DFT results

Crystal & Space group & Functional & Volume [Å³/atom] & measured \\
\hline
Zr10Mg9LiN20 & I-4, tetragonal & DFT-r2SCAN & 11 & - \\
Mn7Si2B6 & Pmmn, orthorhombic & DFT-r2SCAN & 9 & - \\
CdHg8Ag15GdGe7Te16Se16 & P1, triclinic & r2SCAN+rVV10 & 28 & - \\
MoTeSe & Pnnm & DFT-r2SCAN & 24 & - \\
MgB2N2 & R-3m, rhombohedral & DFT-r2SCAN & 7 & - \\
SnTaHfSc3B8Sb & P3m1, trigonal & DFT-r2SCAN & 12 & - \\
SnSi9 & C2/m & DFT-r2SCAN & 21 & - \\
PtBeBr6 & P1, triclinic & DFT-r2SCAN & 30 & - \\
Hf6C3N5 & P-3m1, trigonal & DFT-r2SCAN & 12 & - \\
Pt2Ti4C3 & R-3m, rhombohedral & DFT-r2SCAN & 12 & - \\
RhNi3Se8 & R-3, rhombohedral & DFT-r2SCAN & 18 & - \\
CdAcAsSe & I-4m2, tetragonal & r2SCAN+rVV10 & 28 & - \\
Sc3NaO5 & C2/m, monoclinic & r2SCAN+rVV10 & 13 & - \\
Ir5Y4 & P63/mmc, hexagonal & DFT-r2SCAN & 21 & - \\
Mo3Pt3C & C2/m & DFT-r2SCAN & 14 & - \\
cubic Laves phase Ir2Sr & - & DFT-r2SCAN & 19 & - \\
Zn3CdSeS3 & R3m, rhombohedral & HSEsol & 21 & - \\
NaWO3 & Pm-3m & DFT-PBEsol & 12 & volume 11.50 Å³/atom (diffraction) \\
Bi2Ce4O & I4/mmm, tetragonal & r2SCAN+rVV10 & 28 & - \\
Cr4C3 & Pm-3m, cubic & DFT-r2SCAN & 10 & - \\
WTa2C2 & Immm, orthorhombic & DFT-r2SCAN & 12 & - \\
Ag3Cs3Sb2 & R-3m, rhombohedral & r2SCAN+rVV10 & 36 & - \\
Y3Au3Sb4 & I-43d & DFT-r2SCAN & 24 & volume 23.66 Å³/atom (diffraction) \\
IrGa7In6Ag14O28 & P-3, trigonal & r2SCANh & 13 & - \\
Hf2N2Te & C2/c & DFT-HSE06 & 19 & - \\
InCaB3O7 & Cmme, orthorhombic & DFT-HSE06 & 9 & - \\
Al2La3Ba2O9 & I4/mmm, tetragonal & DFT-r2SCAN & 14 & - \\
Cu2HgGeTeS3 & Cm & DFT-r2SCAN & 22 & - \\
Ni6WGe & P4/mmm, tetragonal & DFT-r2SCAN & 11 & - \\
Cu3V3Li & Cmmm, orthorhombic & DFT-r2SCAN & 13 & - \\
RbNaSn2O2F6 & Pnma & DFT-HSE06 & 16 & - \\
Pt17PdS36 & P2/m, monoclinic & HSE06+D3 & 17 & - \\